monoclinic NbWRu2O8 (P2/m, monoclinic), -0.8% (100) biaxial strain; DFT (PBE); cell volume per atom 11.2 Å³ per atom
B1 indium nitride; CHGNet 0.3.0 (machine-learned potential); cell volume per atom 13.2 Å³ per atom; vs experiment: InN (P63mc): volume = 15.39 Å³/atom (diffraction)
monoclinic Cs4Rb2V2O7 (P21/c, monoclinic); PBE+U; cell volume per atom 24.1 Å³ per atom
TiSiO4 (C2); MACE-MPA-0 (machine-learned potential); cell volume per atom 18.4 Å³ per atom
trigonal TaSiC2 (P3m1, trigonal), -1% (10-10) biaxial strain; DFT (PBE); cell volume per atom 12.3 Å³ per atom
MoRuSi (F-43m); SevenNet-l3i5 (machine-learned potential); cell volume per atom 16.1 Å³ per atom
tetragonal Fe2Co3Pt3 (P-4m2, tetragonal), uniaxial strain ε = -1.2% along [001]; DFT (PBE); cell volume per atom 13.1 Å³ per atom
tetragonal SnBi2Te4 (I-4m2, tetragonal), uniaxial strain ε = +1% along [001]; DFT (PBEsol); cell volume per atom 34.5 Å³ per atom